Q: What does DFT (LDA) give for a (110)-oriented surface of B3 AlAs (t_film = 10.1 Å)?
A: The calculated lowest direct band-gap energy E_dir is 1.282 eV.
In the lab, bulk AlAs (zincblende, F-43m) shows a smallest direct gap of 2.95 eV (300 K).

Q: What does PET-OMat-S (machine-learned potential) give for a neutral Br interstitial in FeBr3 (R-3) (32-atom cell, Br-rich) (remark: doubtful: it includes the strain energy of another functional's geometry)?
A: The ΔEf is 1.24 eV.

Q: What does DFT-PBEsol give for a neutral Sn monovacancy (V_Sn) in SnGeSi₄ (P1̄) (supercell size: 36 atoms)?
A: The average outward displacement of the defect's nearest neighbors is -0.207 Å and the displacement d_max of the most displaced host atom is 0.391 Å.

Q: What does DFT-PBE give for a (101̄0)-oriented surface of La₂Sn (P6₃/mmc) (t_film = 9.8 Å)?
A: The nearest-neighbor distance averaged over all atoms is 3.182 Å, the height difference between the highest and lowest nuclei in the film is 8.011 Å and the shortest interatomic distance is 3.155 Å.

Q: What does AM05 give for ordered In₀.₄Ga₀.₄Al₀.₂As (R3m) (remark: doubtful: it includes the strain energy of another functional's geometry)?
A: The formation energy from the elements is -0.29 eV atom⁻¹.

Q: What does PET-OMat-S (machine-learned potential) give for WMoSi4 (Cmmm)?
A: The formation energy from the elements is -0.41 eV atom⁻¹.

Q: What does DFT-PBE give for Sr3ZrTi2O9 (P-3m1)?
A: The calculated band gap is 2.27 eV.

Q: What does DFT-PBEsol give for a neutral Ge-on-Co antisite (Ge_Co) in CoNiGe₄ (R3̄m) (supercell size: 24 atoms)?
A: The density of states within about 0.4 eV of the Fermi energy is 0.373 states/eV per atom.

Task: estimate the r2SCAN+D3(BJ) result for PbFCl-type CaHBr.
Answer: volume 19.3 Å³/atom
In the lab, it shows a volume of 19.62 Å³/atom (diffraction).

Task: estimate the DFT-PBEsol result for the (111) surface of L12 Fe3Pd (Pm-3m) (8.5 Å film).
Answer: nearest-neighbor distance averaged over all atoms 2.540 Å, height difference between the highest and lowest nuclei in the film 6.402 Å and shortest interatomic distance 2.516 Å

Task: estimate the DFT-PBEsol result for a (010)-oriented surface of Ta₃Mo₂ (Fmmm) (t_film = 6.9 Å).
Answer: WF 4.83 eV

Task: estimate the DFT (r2SCAN) result for a (100)-oriented surface of Fe₂AlB₂ (Cmmm) (t_film = 4.3 Å) (remark: doubtful: it includes the strain energy of another functional's geometry).
Answer: specific surface energy 3.12 J/m²